Simulation summary

MgInGaTe4 [#82] | DFT-HSE06 | calculated least direct gap: 2.16 eV | calculated band gap with spin-orbit coupling: 1.85 eV
InSiO3 [#15] | r2SCANh | formation energy: -2.33 eV/atom
TlCuThSeS2 [#63] | DFT-r2SCAN | formation energy: -1.33 eV/atom
AlSbO3 [#148] | r2SCAN+rVV10 | shear modulus: 35 GPa | Young's modulus: 85 GPa
LiPtAl2 [Fm-3m], (331) surface | DFT-r2SCAN | work function: 3.71 eV
Co2Sc2O7 [#227] | DFT-r2SCAN | volume: 9.7 Å³/atom
Ni3Cu7Ge2 [#164] | DFT-r2SCAN | density: 9.09 g/cm³ | cohesive energy: 4.10 eV/atom | states at Fermi level: 0.429 per eV per atom
U4V2O13(SeO4)4 [#2] | r2SCAN+D4 | density: 5.09 g/cm³ | energy above competing phases: 23 meV/atom
KHTe2O6F2 [P1] | r2SCAN+rVV10 | density: 4.39 g/cm³ | energy above competing phases: 30 meV/atom | cohesive energy: 3.73 eV/atom
SbB3Se6 [#2] | the study of doping limits (r2SCAN+rVV10, against HSE06's band edges) | n-type doping limit below the conduction-band bottom: 0.78 eV
InCrNbO7 [#147] | DFT-r2SCAN | electronic permittivity by r2SCAN: 4.84
Re35Cu [#187], without spin polarization | DFT-r2SCAN | volume: 14.6 Å³/atom
Cs3YAs2 [#72] | DFT-HSE06 | calculated band gap: 1.21 eV
K4PtSn5Ge4 [I4mm] | r2SCAN+rVV10 | formation energy: -0.18 eV/atom
MgScInS4 (010) [#13] | r2SCAN+rVV10 | surface energy: 0.99 J/m2
GaAlAs2 [P63mc] | a learned potential, on slabs that it relaxed and DFT didn't | mean surface energy of the equilibrium shape, from slabs that a learned potential relaxed and DFT didn't: 0.98 J/m² | share of the equilibrium shape on its main form of face, from slabs that a learned potential relaxed and DFT didn't: 44 % | flatness of the equilibrium shape, from slabs that a learned potential relaxed and DFT didn't: 1 | elongation of the equilibrium shape, from slabs that a learned potential relaxed and DFT didn't: 1.19 | sphericity of the equilibrium shape, from slabs that a learned potential relaxed and DFT didn't: 0.93
CuFeO(PO4) [#62] | r2SCAN+U | shear modulus: 58 GPa | Young's modulus: 153 GPa
forsterite (magnesium orthosilicate) [#62] | DFT-HSE06 | volume: 10.3 Å³/atom; vs expt.: volume = 10.33 Å³/atom (298 K, diffraction)
In5Ga3N8 [#81], point defect V_Ga[0], Ga-rich | DFT-r2SCAN | formation energy: 6.32 eV
KCdAs [P4/nmm] | DFT-HSE06 | calculated band gap: 0.90 eV
HgGaS2Cl [#58] | r2SCAN+rVV10 | net magnetic moment: 0.00 μB/atom
lutetium oxysulfide [#194] | DFT-r2SCAN | bulk modulus: 138 GPa
NaSn2As2 [#166] | DFT-r2SCAN | density: 5.25 g/cm³ | energy above competing phases: -12 meV/atom | cohesive energy: 2.98 eV/atom | states at Fermi level: 0.30 per eV per atom
LaFe3Pt2 (10-11) [#191] | DFT-r2SCAN | work function: 3.94 eV
gallium fluoride [#194] | r2SCAN+D4 | formation energy: -2.60 eV/atom; vs expt.: GaF3 (R-3c): formation enthalpy = -1163 kJ/mol (298 K)
KSr3Ir2Ta2O12 [#86] | DFT-r2SCAN | net magnetic moment: 0.05 μB/atom
CuMg2AlSe4 [#31] | DFT-HSE06 | calculated least direct gap: 2.83 eV | calculated band gap with spin-orbit coupling: 2.77 eV
Eu2RuH6 [#225] | the Hubbard-I limit (on PBEsol, with multiplets scaled to measurement) | f ion's valence in the Hubbard-I limit: 2
Hf7Ti2Hg6 [#165] | DFT-r2SCAN | formation energy: -0.01 eV/atom
SrAcS2 [R-3m], (10-14) surface | DFT-r2SCAN | work function: 1.66 eV
MgNiO2 [#166] | DFT-HSE06 | volume: 9.2 Å³/atom
wurtz-stannite Ag2CdGeS4 | DFT-HSE06 | calculated band gap: 1.79 eV; vs expt.: Ag2CdGeS4 (orthorhombic): band gap = 2.32 eV